First-principles data

In the lab, C (P63/mmc) at ambient pressure shows a volume of 5.66 Å³/atom (diffraction). When hexagonal diamond (C) (under 8 GPa) is calculated with GFN1-xTB (tight binding), the atomic volume is 5.5 Å³/atom.
When HfSn₂SiO₈ (space group Cmm2, No. 35) (-2.25% axial strain along [010] at fixed cross-section) is calculated with LDA, the harmonic average of the effective mass of holes over crystal directions is 1.650 m0.
When K₂Sn₂Se₅ (space group C2/c, No. 15) is calculated with LDA, the a-axis length is 11.40 angstrom, the unit-cell edge length b is 7.944 angstrom, the cell length c is 11.77 angstrom, the volumetric mass density is 4.647 g/cm³, the average nearest-neighbor distance is 2.699 angstrom and the angle between the a and c axes of the conventional cell is 107.7 °.
When Ag₃Sb (space group Pmm2, No. 25) is calculated with r2SCAN, the electronic density of states near the Fermi level (within about 0.2 eV) is 0.288 states/eV per atom and the Fermi velocity averaged over the Fermi surface is 9.363 10⁵ m/s.
We ran PBE on GaYN₂ (space group P3m1, No. 156) and found that its atomic volume is 15.1 Å³/atom.
When Al2SeS (space group R3m) is calculated with PBE+D3, the CBM effective mass is 0.47 m0.
We ran PBE+D3(BJ) on GeSnSe₃Te (space group P3m1, No. 156) and found that its volumetric mass density is 6.101 g/cm³, its average nearest-neighbor distance is 2.701 angstrom, its a-axis length is 3.751 angstrom, its cell length c is 12.42 angstrom and its ⟨d_NN⟩ (Ge site, 6-fold coordination) is 2.729 angstrom.
We ran PET-OMat-S (machine-learned potential) on SnSi₇ (space group P4̄3m, No. 215) (under uniaxial strain of +1.5% in the [110] direction) and found that its strain energy E_s is 1.751 meV atom⁻¹ and its uniaxial normal stress (compression negative) is 1.788 GPa.
Measurements on HfSi2 (Cmcm) find a volume of 16.23 Å³/atom (diffraction). We ran PBEsol on HfSi₂ (space group Fm3̄m, No. 225) and found that its atomic volume is 19.8 Å³/atom.
When Na₃LiS₄ (space group P3̄m1, No. 164) is calculated with LDA, the calculated band gap is 1.16 eV.
We ran LDA on Mg₂SiGeO₆ (space group R3, No. 146) (+1% (0001) biaxial strain) and found that its atomic volume is 9.2 Å³/atom.
Experiment gives unstrained MgO (Fm-3m) a band gap of 7.8 eV. When periclase (MgO) (+1% (001) biaxial strain) is calculated with HSE06@PBE, the calculated minimum direct band gap is 6.351 eV.
When CaCdMo₂O₈ (space group I4̄, No. 82) (+0.5% (100) biaxial strain) is calculated with SevenNet-l3i5 (machine-learned potential), the atomic volume is 13.4 Å³/atom.
When Mg₄TiSnO₈ (space group F4̄3m, No. 216) (+4.5% shear deformation between [110] and [001]) is calculated with HSE06, the calculated minimum direct band gap is 4.602 eV.
We ran PBEsol on Cu2InAlO4 (space group P2/m) and found that its bulk modulus is 155 GPa.
When LuGaSn (space group Imma, No. 74) (under 1.5 GPa) is calculated with PBE, the maximum distance from Sn to its first-shell neighbors is 3.495 angstrom and the relative change in volume ΔV/V_0 is -2.554 %.
When HfWN (space group P31m, No. 157) (+1.6% (112̄0) biaxial strain) is calculated with r2SCAN (remark: doubtful), the strain energy E_s is 10.86 meV atom⁻¹.
We ran HSE06 on SnGeSi₂O₈ (space group Imm2, No. 44) and found that its calculated band gap is 4.59 eV.
We ran PBEsol on La₂MoN₂O₂ (space group P6̄m2, No. 187) (under 10 GPa) and found that its electronic density of states near the Fermi level (within about 0.2 eV) is 0.304 states/eV per atom and its maximum spin magnetic moment on a single atom is 0.781 μB.
When WMoO₆ (space group P4mm, No. 99) (-1.5% (001) biaxial strain) is calculated with PET-MAD-S 1.6 (machine-learned potential) (remark: without LO-TO splitting), the ω_max(Γ) is 1040 cm⁻¹.
We ran PBE on In₂Ga₂AlN₅ (space group C222₁, No. 20) (+1% axial strain along [010] at fixed cross-section) and found that its average nearest-neighbor distance is 2.013 angstrom, its minimum distance from N to its nearest neighbors is 1.927 angstrom and its maximum distance from N to its first-shell neighbors is 2.169 angstrom.
Measurements on GeBi2Te4 (R-3m) find a volume of 29.61 Å³/atom (diffraction). When GeBi₂Te₄ (space group R3̄m, No. 166) is calculated with LDA, the atomic volume is 31.0 Å³/atom.
We ran PBEsol on La2NiSi6 (space group Amm2) and found that its calculated band gap is 0.00 eV.
When hexagonal close-packed Ag is calculated with r2SCAN, the electronic density of states near the Fermi level (within about 0.2 eV) is 0.268 states/eV per atom and the Fermi velocity averaged over the Fermi surface is 14.08 10⁵ m/s.
When D022 ZrAl3 (space group I4/mmm) is calculated with PBEsol, the electronic density of states near the Fermi level (within about 0.2 eV) is 0.342 states/eV per atom and the Fermi velocity averaged over the Fermi surface is 5.932 10⁵ m/s.
When MgCdH₃F (space group Amm2, No. 38) is calculated with r2SCAN, the CBM effective mass is 0.44 m0.
When TiMo₆ (space group Fmmm, No. 69) (-2.4% (010) biaxial strain) is calculated with EAM (force field), the atomic volume is 15.4 Å³/atom.
We ran PBE on Ti₂W₂C₃N (space group Fmm2, No. 42) and found that its heat of formation is -0.33 eV atom⁻¹.
When Mg₅Co₉P₇ (space group P6̄, No. 174) (+2% axial strain along [0001] at fixed cross-section) is calculated with PET-OMat-S (machine-learned potential), the strain energy E_s is 3.085 meV atom⁻¹ and the uniaxial normal stress (compression negative) is 3.910 GPa.
We ran MACE-MPA-0 (machine-learned potential) on BaSrZr₂O₆ (space group Cmcm, No. 63) (-0.8% (001) biaxial strain) and found that its strain energy E_s is 1.652 meV atom⁻¹ and its ⟨σ_∥⟩ (tension positive) is -2.220 GPa.
When InGaNAs (space group P3m1, No. 156) (+2.4% biaxial strain parallel to (0001), zero out-of-plane strain) is calculated with PET-MAD-S 1.6 (machine-learned potential), the strain energy E_s is 9.581 meV atom⁻¹ and the ⟨σ_∥⟩ (tension positive) is 3.249 GPa.
We ran PBE on Li₂TaNbO₆ (space group R3, No. 146) (+1.5% (0001) biaxial strain) and found that its strain energy E_s is 4.890 meV atom⁻¹ and its ⟨σ_∥⟩ (tension positive) is 4.446 GPa.